Computed values

Formula & Space group & Method & Result & measured \\
\hline
Rb$_{6}$BiAs & P4/mmm & MACE-MPA-0 (machine-learned potential) & G$_{VRH}$ 4.81 GPa; isotropic Young's modulus in the Voigt–Reuss–Hill (VRH) scheme 12.79 GPa; C$_{11}$ 21.86 GPa; C$_{12}$ 4.92 GPa; C$_{13}$ 11.38 GPa; C$_{33}$ 13.92 GPa & - \\
zinc-blende GaSb & F$\bar{4}$3m & PET-MAD-S 1.6+D3(BJ) (machine-learned potential) & G$_{VRH}$ 28.93 GPa; isotropic Young's modulus in the Voigt–Reuss–Hill (VRH) scheme 73.05 GPa; C$_{11}$ 77.04 GPa; C$_{12}$ 38.43 GPa; C$_{44}$ 37.93 GPa; Poisson's ratio (Hill) 0.263 & shear modulus = 35.4 GPa (zincblende, isotropic polycrystal average), Young's modulus = 76 GPa (sphalerite), C11 = 88.5 GPa (cubic, 298 K), C12 = 40.33 GPa (single crystal, 293 K, ultrasonic), C44 = 43.16 GPa (298 K, ultrasonic wave velocities), Poisson's ratio = 0.248 (isotropic average of measured elastic constants) \\